Computed values

At the r2SCAN meta-GGA level, cubic perovskite AgMgF3 (space group #221) shows a cell volume per atom of 11.9 Å^3/atom. At the PET-OMat-S (machine-learned potential) level, Hf2ZrGeO8 (space group R3m) shows a cell volume per atom of 10.6 Å^3/atom. At the DFT (PBE) level, Mg2TeSe (space group P-6m2) shows a lowest zone-center optical phonon frequency (negative if imaginary) of 101.5 1/cm. According to DFT (PBEsol), Ge3SiO8 (space group P2) (-2.25% biaxial strain in the (100) plane, other dimensions held) has a ⟨d_NN⟩ of 1.798 Å, a shortest Si nearest-neighbour distance of 1.753 Å and a maximum distance from Si to its first-shell neighbors of 1.822 Å. At the r2SCAN meta-GGA level, LiMnO2 (space group P-1) shows a highest spin magnetic moment among all atomic sites of 3.587 μB. In experiments on LiMnO2 (Pmmn), the ordered moment is 3.69 μB (for Mn, 11 K, neutron powder diffraction). According to DFT (PBE), Hf2Zr3N5 (space group #166) has an electronic density of states near the Fermi level (within about 0.2 eV) of 0.340 states/eV per atom. At the PET-OMat-S (machine-learned potential) level, Si4C3Ge (space group #8) (+3.6% shear strain between [100] and [010]) shows a total energy per atom referenced to zero strain of 5.264 meV/atom and a σ_shear of 3.603 GPa. According to PBE+D3(BJ), Li4GeCS6 (space group Cm) has a calculated direct gap E_g,dir of 1.269 eV. At the SCAN level, Ti4CdAlC2 (space group #187) (+1.6% biaxial strain in the (10-10) plane) shows an electronic density of states near the Fermi level (within about 0.2 eV) of 0.459 states/eV per atom. At the DFT (PBE) level, CaHfPd4P4 (space group C2/m) shows a cell volume per atom of 16.9 Å^3/atom. At the DFT (PBE) level, Ga2Al5As7 (space group #5) shows a harmonic mean of the directional hole effective masses of 0.196 m_0. At the MACE-MPA-0 (machine-learned potential) level, Hf5NbN6 (space group #164) shows a second-order elastic constant C44 of 149.9 GPa, a VRH Poisson's ratio of 0.308, a longitudinal sound velocity v_l (polycrystalline) of 5.900 km/s, a transverse elastic wave velocity in the polycrystal of 3.109 km/s and a θ_D from the mean sound velocity of 457.8 K. At the DFT-LDA level, Ni3Ga (space group Pm-3m) (remark: without LO-TO splitting) shows a maximum zone-center phonon frequency (no LO-TO splitting) of 296 1/cm. According to DFT-LDA, SrAg2As2 (space group #129) has a calculated bandgap energy of 0.00 eV. According to HSE06@PBE, MgZnO2 (space group #65) (-1.6% biaxial strain in the (001) plane) has a calculated direct gap E_g,dir of 3.653 eV. In experiments on MgZnO2 (alloy, P63mc), the band gap is 4.5 eV (film). At the PET-MAD-S 1.6+D3(BJ) (machine-learned potential) level, KNaGeF6 (space group F-43m) (-1% biaxial strain in the (001) plane) shows a lowest zone-center optical phonon frequency (negative if imaginary) of 23.20 1/cm. According to DFT-LDA, MgCdZn2O4 (space group #99) has a mass density of 6.653 g cm⁻³ and a ⟨d_NN⟩ of 2.063 Å. At the HSEsol level, CaAlSiH (space group P3m1) shows a calculated direct gap E_g,dir of 1.675 eV. According to TPSS, TaFe6Si6 (space group #65) (remark: doubtful) has an electronic density of states near the Fermi level (within about 0.4 eV) of 0.800 states/eV per atom and a highest spin magnetic moment among all atomic sites of 1.385 μB. According to DFT (PBEsol), MgZn7O8 (space group P3m1) (-2% biaxial strain in the (0001) plane) has a calculated direct gap E_g,dir of 0.822 eV. At the LAK level, Pb2NI (space group #166) shows an electronic density of states near the Fermi level (within about 0.2 eV) of 0.072 states/eV per atom. According to r2SCAN meta-GGA, α-scandium has a cell volume per atom of 24.9 Å^3/atom. Experiment gives it a volume of 24.81 Å³/atom (diffraction). According to PET-OMat-S (machine-learned potential), FeCoB2 (space group Pmn21) (+2% biaxial strain in the (001) plane) has a cell volume per atom of 8.1 Å^3/atom. According to DFT-LDA, Mg3ZnO4 (space group #123) has a cell volume per atom of 9.3 Å^3/atom. At the DFT (PBEsol) level, Ag2PbGeSe4 (space group #40) shows a calculated direct gap E_g,dir of 0.786 eV. According to DFT (PBEsol), Ti2NbAl5 (space group #25) has an electronic density of states near the Fermi level (within about 0.2 eV) of 0.486 states/eV per atom. At the DFT (PBE) level, CaMoO3 (space group #63) (-1.5% biaxial strain in the (001) plane) shows an electronic density of states near the Fermi level (within about 0.2 eV) of 0.426 states/eV per atom. At the PBE+U level, Ba3CrMnO6 (space group R-3c) shows a highest spin magnetic moment among all atomic sites of 4.280 μB. According to PET-OMat-S (machine-learned potential), Mn3Fe3Pb2 (space group #187) (remark: without LO-TO splitting) has a maximum zone-center phonon frequency (no LO-TO splitting) of 245 1/cm. At the RPBE level, gallium-I shows a lowest zone-center optical phonon frequency (negative if imaginary) of 90.63 1/cm. At the PBE+U level, LiMnRhO4 (space group Imma) (+2% uniaxial strain along [100]) shows a magnetic moment of 0.43 μB per atom. According to PBE+D3(BJ), ScIn2P2As (space group P-6m2) has a calculated bandgap energy of 0.00 eV.